1. LiAl3 in P63/mmc, No. 194, on the lattice of LiZn3: r2SCAN calculated band gap 0.00 eV
2. zinc blende Si0.5Ge0.5 in F-43m, No. 216, +1.8% shear strain between [110] and [001]: PBE0 calculated band gap 1.72 eV [measured: Si0.5Ge0.5 (alloy, amorphous): optical gap 1.45 eV (film, hydrogenated a-Si,Ge:H, about 50 at.% Ge, glow discharge, Tauc plot)]
3. SnGe3 in P63mc: SCAN calculated band gap 0.00 eV
4. ordered Hf0.25Ti0.75O2 in P-4m2, No. 115: r2SCAN calculated band gap 2.82 eV
5. GeSSe in P2/m, on the lattice of SnSSe: optB88-vdW calculated band gap 0.00 eV
6. 6H-CdI2 in P-3m1, +3% biaxial strain in the (0001) plane: HSE06@PBE calculated band gap 2.95 eV [measured: unstrained CdI2 (phase not stated): band gap 3.1 eV (bulk)]
7. hexagonal Gd2O3 in P-3m1: HSE06 calculated band gap 5.47 eV [measured: Gd2O3 (Ia-3): band gap 5.4 eV (at an unstated temperature)]
8. Mg2SiO4 in Pbam, No. 55, at 7.5 GPa: HSE06@PBE calculated band gap 6.93 eV [measured: Mg2SiO4 (Pnma) at ambient pressure: optical gap 8.4 eV (optical absorption and reflectivity)]
9. Ta2O5 in Pbam, No. 55: LDA calculated band gap 2.92 eV [measured: Ta2O5 (phase not stated): band gap 4.0 eV (approximate)]
10. BaAlSiH in P3m1, No. 156, -1.6% biaxial strain in the (0001) plane: HSE06 calculated band gap 1.25 eV
11. MoSSe in P-6m2, No. 187, -2.25% biaxial strain in the (0001) plane: GW (G₀W₀@PBE) calculated band gap 1.22 eV [measured: MoSSe (Janus 1H monolayer, P3m1): optical gap 1.75 eV (monolayer, 77 K, photoluminescence)]
12. GaSb3As4 in R3m: LAK calculated band gap 0.00 eV
13. BaBrI in F-43m, No. 216, at 4 GPa: GW (G₀W₀@PBE) calculated band gap 5.66 eV [measured: BaBrI (Pnma) at ambient pressure: optical gap 5.3 eV (78 K)]
14. Al3As2Sb in Imm2, No. 44, +2.25% shear strain between [100] and [001]: B3LYP calculated band gap 2.49 eV
15. NbMoSeTe3 in P3m1, No. 156: LDA calculated band gap 0.00 eV
16. ordered Cd0.8Zn0.2Se in I-4m2, No. 119: HSEsol calculated band gap 1.47 eV